Computed values

Formula  Space group  Case  Method  Remark  Result  expt.
(110)-oriented cubic SnPo surface  F-43m, #216  10.2 Å slab  mTASK  -  calculated band gap 1.20 eV  -
(100)-oriented monoclinic IrSnSe surface  P2₁/c, #14  11.8 Å slab  r2SCAN  -  electron affinity 4.04 eV  -
(001)-oriented monoclinic Y₂OS₂ surface  P2₁/c, #14  13.4 Å slab  SevenNet-0 (machine-learned potential)  -  surface energy 0.75 J/m²  -
Mo4GaGeC2  P-6m2  -  PET-OMAD-S (machine-learned potential)  -  volume 13.0 Å³ per atom  -
triclinic Pb₂SnSeTe₂  P1, #1  neutral tin-on-tellurium antisite defect (site 1 of 4), 24-atom simulation cell  PBEsol  -  calculated gap between filled and empty levels 0.000 eV  -
high-pressure clinoenstatite (MgSiO₃)  -  carbon-on-oxygen substitution (4-fold site), 1 out of 24  PBEsol  -  net spin moment of the cell 2 μB; largest spin moment on one atom 0.929 μB  -
rhombohedral ordered AlP₀.₅As₀.₅  R-3m, #166  neutral arsenic vacancy, 32-atom simulation cell  r2SCAN  -  mean outward shift of the defect site's first shell of neighbours 0.157 Å; largest shift of a host atom 0.179 Å  -
hexagonal Ca₂Mg₃Ag  P6₃/mmc, #194  -  PET-OMat-S (machine-learned potential)  -  bulk modulus 34 GPa  -
(110)-oriented orthorhombic PbSn₂S₂Se surface  Cmc2₁, #36  5.7 Å slab  GW (G0W0@r²SCAN)  -  calculated smallest direct gap 3.025 eV  -
TaRhP  P31m  neutral Rh-on-P antisite (9-fold site), 27-atom cell, from the pure elements  TM  doubtful: it includes the strain energy of another functional's geometry  formation energy 2.10 eV  -
(010)-oriented monoclinic RbCo₃O₆ surface  C2/m, #12  12.6 Å slab  PBEsol  -  calculated band gap 0.00 eV  -
HfTiNiSi2  I-4m2  Nb substituting for Hf, 1 in 5  r2SCAN  -  substitution energy 0.84 eV  -
beta-CuI  P-3m1, #164  -  PET-OMat-S+D3(BJ) (machine-learned potential)  -  volume 25.0 Å³ per atom  CuI (F-43m): volume = 27.74 Å³/atom (diffraction)
tetragonal Co₄Pt₅Ni  P4/mmm, #123  manganese-on-cobalt substitution (site 2 of 2), 25% Mn doping  LDA+SOC  -  density of states within about 0.4 eV of the Fermi level 1.400 states/eV per atom; net spin moment of the cell 10.95 μB; largest spin moment on one atom 3.272 μB; largest orbital moment on one atom, in size 0.082 μB  -
trigonal Ag₂Cu₂Al  P3m1, #156  neutral silver vacancy (next to 6 Ag and 6 Cu), 40-atom simulation cell  HSE06  -  density of states within about 0.4 eV of the Fermi level 0.227 states/eV per atom  -
Nb4CuSi  P4/mcc  Ag substituting for Cu, 1 in 8  r2SCAN  -  density of states within about 0.4 eV of the Fermi level 0.827 states/eV per atom  -
cubic TiCrMnAl  F-43m, #216  -  r2SCAN  doubtful  lattice constant a 6.050 Å; density 5.452 g/cm³; mean distance to the nearest neighbour 2.620 Å; shortest distance between two atoms 2.620 Å  -
tetragonal Co₄Pt₄Ni  I4/mmm, #139  -  PBEsol  -  lowest optical phonon at the zone centre (negative if imaginary) 80.41 cm⁻¹  -
Al4BN2As3  Cm  -  PBEsol  -  density of states within about 0.4 eV of the Fermi level 0.154 states/eV per atom  -
tetragonal Mg₂ZnO₃  P4/nmm, #129  -  PBEsol+D3(BJ)  doubtful: it includes the strain energy of another functional's geometry  formation energy -2.49 eV per atom  -
W3B2  P4/mbm  (101) surface, 8.4 Å film  HSE06  doubtful: it includes the strain energy of another functional's geometry  surface energy 3.62 J/m²  -
Cu3AsS4  P-43m  Sc substituting for As, 1 in 4  r2SCAN  -  density of states within about 0.4 eV of the Fermi level 0.455 states/eV per atom  -
NiFe  -  thin film exposing the (110) face, around 9 Å thick, {100} surface in the parent cubic setting  r2SCAN  -  density of states within about 0.2 eV of the Fermi level 0.726 states/eV per atom; spin polarisation near the Fermi level -63.02 %; largest spin moment on one atom 3.110 μB  -
ordered ReO3-type FeZrF₆  -  neutral iron vacancy, 32-atom simulation cell, with respect to the elemental phases  r²SCAN+rVV10  doubtful: the run may have ended in a false, metastable or unconverged electronic or spin state  formation energy 1.81 eV  -
orthorhombic Ga₆PAs₃Sb₂  C222, #21  neutral antimony vacancy, 24-atom simulation cell  HSE06  -  calculated widest gap near the Fermi level 0.222 eV; calculated gap between filled and empty levels 0.000 eV  -
Ba4Pb2Bi5  P2/m  -  r2SCAN  -  density of states within about 0.4 eV of the Fermi level 0.469 states/eV per atom  -
tetragonal MnCo₂Ge  I4/mmm, #139  -  r2SCAN  -  magnetic moment 1.26 μB per atom  MnCo2Ge (Heusler, Fm-3m): saturation moment per atom = 1.23 μB
orthorhombic ZrNb₂VN₄  Pmm2, #25  -  r2SCAN  -  lattice constant a 2.977 Å; lattice constant b 5.469 Å; lattice constant c 5.164 Å  -
tetragonal ordered Ba₀.₅Ca₀.₅NiSi  P4mm, #99  potassium-on-barium substitution, 1 out of 4  HSE06  -  density of states within about 0.4 eV of the Fermi level 0.510 states/eV per atom  -
triclinic ordered Mg₀.₁₂₅Zn₀.₈₇₅Se₀.₂₅Te₀.₇₅  P1, #1  neutral selenium-on-tellurium antisite defect (site 5 of 6), 32-atom simulation cell, with respect to the elemental phases  HSE06  -  formation energy -0.64 eV  -
orthorhombic Ba₂CuO₃  Immm, #71  aluminum-on-copper substitution, 1 out of 5  HSE06  -  substitution energy -4.66 eV  -
Sc4PdGa3  P4/mmm  -  optB88-vdW  -  density of states within about 0.2 eV of the Fermi level 0.475 states/eV per atom  -